Computed values

| crystal | space group | method | result | expt. |
|---|---|---|---|---|
| rock-salt LaSb | Fm$\bar{3}$m, #225 | rev-vdW-DF2 | E$_{form}$ -1.29 eV per atom | formation enthalpy = -261.1 kJ/mol (300 K, direct-reaction isoperibol calorimetry) |
| matlockite-type PbBrF | - | optB86b-vdW, Reuss's bound, as under hydrostatic pressure | K$_{0}$ 44 GPa | - |